Computed values

* ordered Hf$_{0.5}$Zr$_{0.5}$O$_{2}$ (Pmmn, No. 59), at 1.5 GPa: PBEsol (remark: doubtful) m$_{h}$* (harmonic average over directions) 1.211 mₑ
* ScAlN2 (P4/mmm), +0.8% biaxial strain in the (110) plane: r2SCAN m$_{h}$* (harmonic average over directions) 0.326 mₑ, strain energy 1.678 meV atom⁻¹, average in-plane normal stress (+ tensile, − compressive) 3.573 GPa
* ScTaO$_{4}$ (P$\bar{1}$, No. 2): PBEsol (remark: doubtful) m$_{h}$* (harmonic average over directions) 5.029 mₑ
* NaSbTe$_{2}$ (P3m1, No. 156): PBE m$_{h}$* (harmonic average over directions) 0.128 mₑ
* ordered Ga$_{0.5}$Al$_{0.5}$N (P3m1, No. 156), under biaxial strain of +1% in the (0001) plane: PBEsol m$_{h}$* (harmonic average over directions) 0.538 mₑ
* Be2BiI (P3m1): r2SCAN+D3(BJ) (remark: doubtful: the gap is so narrow that the bands may be inverted) m$_{h}$* (harmonic average over directions) 0.268 mₑ
* Cd3ZnSe4 (Cm): revPBE+D3(BJ) m$_{h}$* (harmonic average over directions) 0.223 mₑ
* Sn2GeSiO8 (Imm2): PBE m$_{h}$* (harmonic average over directions) 1.449 mₑ
* In$_{5}$GaP$_{6}$ (P31m, No. 157): PBEsol m$_{h}$* (harmonic average over directions) 0.163 mₑ, polycrystalline shear modulus in the Voigt-Reuss-Hill approximation 34.32 GPa, Hill Young's modulus E$_{H}$ 88.35 GPa, C$_{11}$ 118.5 GPa, C$_{12}$ 49.67 GPa
* ScPb$_{2}$NbO$_{6}$ (Amm2, No. 38), under biaxial strain of -1% in the (001) plane: WC m$_{h}$* (harmonic average over directions) 0.575 mₑ
* CaSnSe$_{2}$ (R$\bar{3}$m, No. 166): revTPSS m$_{h}$* (harmonic average over directions) 0.288 mₑ
* BaSeS (Cc): LDA (remark: doubtful) m$_{h}$* (harmonic average over directions) 1.298 mₑ
* periclase (MgO), under biaxial strain of +0.8% in the (001) plane: LDA m$_{h}$* (harmonic average over directions) 0.844 mₑ, strain energy 1.268 meV atom⁻¹, average in-plane normal stress (+ tensile, − compressive) 2.755 GPa
* BN (P$\bar{6}$m2, No. 187): LDA (remark: doubtful) m$_{h}$* (harmonic average over directions) 0.879 mₑ
* CaCd2P2 (P-3m1): PBEsol m$_{h}$* (harmonic average over directions) 0.174 mₑ
* SnZn$_{2}$S$_{3}$ (P3m1, No. 156): PBE m$_{h}$* (harmonic average over directions) 0.531 mₑ
* Mg$_{2}$Cd$_{3}$Hg$_{3}$Te$_{8}$ (P222, No. 16): PBE m$_{h}$* (harmonic average over directions) 0.114 mₑ
* KAuSeO6 (P312): PBEsol+D3 m$_{h}$* (harmonic average over directions) 3.242 mₑ
* MnO$_{2}$ (P4$_{2}$nm, No. 102): r2SCAN m$_{h}$* (harmonic average over directions) 1.724 mₑ, highest spin moment of any atom 2.386 μ_B; vs lab value: MnO2 (rutile, P42/mnm): ordered moment 2.34 μB (for Mn, neutron scattering)
* Zr3TiO8 (Amm2), at 8 GPa: PBEsol (remark: doubtful) m$_{h}$* (harmonic average over directions) 1.699 mₑ
* GeSi2N4 (P21/m), +3% biaxial strain in the (001) plane, other dimensions held: GFN1-xTB (tight binding) m$_{h}$* (harmonic average over directions) 2.125 mₑ, strain energy 24.64 meV atom⁻¹, average in-plane normal stress (+ tensile, − compressive) 10.45 GPa
* HfWO$_{5}$ (I4mm, No. 107): PBEsol (remark: doubtful) m$_{h}$* (harmonic average over directions) 1.554 mₑ
* MgGeO2 (P4mm), at 3 GPa: PBE m$_{h}$* (harmonic average over directions) 0.985 mₑ
* KLaSn$_{2}$O$_{6}$ (P4/mmm, No. 123): vdW-DF (remark: doubtful) m$_{h}$* (harmonic average over directions) 2.232 mₑ
* Ge2Sc2Te5 (P-3m1): GLLB-SC m$_{h}$* (harmonic average over directions) 0.467 mₑ
* Cs3RbLi2In2Br12 (R3m, rhombohedral): rev-vdW-DF2 m$_{h}$* (harmonic average over directions) 1.236 mₑ
* Zn3SeTe2 (I-4m2), +1.2% uniaxial strain along [001]: mBJ m$_{h}$* (harmonic average over directions) 0.328 mₑ
* Be$_{2}$InN$_{2}$Cl (P$\bar{6}$m2, No. 187), at the lattice parameters of Be$_{2}$YN$_{2}$Cl: mBJ (remark: doubtful) m$_{h}$* (harmonic average over directions) 1.039 mₑ
* GeTaNbO$_{6}$ (P4$_{2}$nm, No. 102): LDA m$_{h}$* (harmonic average over directions) 1.003 mₑ
* C5Si (P3m1), -1.5% biaxial strain in the (0001) plane: r2SCAN m$_{h}$* (harmonic average over directions) 0.508 mₑ, strain energy 8.762 meV atom⁻¹, average in-plane normal stress (+ tensile, − compressive) -12.96 GPa
* PbCP$_{2}$H$_{5}$I$_{3}$ (Amm2, No. 38): LAK m$_{h}$* (harmonic average over directions) 0.744 mₑ
* double perovskite LiSr$_{2}$ReO$_{6}$ (Fm$\bar{3}$m, No. 225), +3% uniaxial deformation along [111]: r2SCAN+SOC m$_{h}$* (harmonic average over directions) 1.748 mₑ, strain energy 5.762 meV atom⁻¹, uniaxial stress (tension positive) 4.992 GPa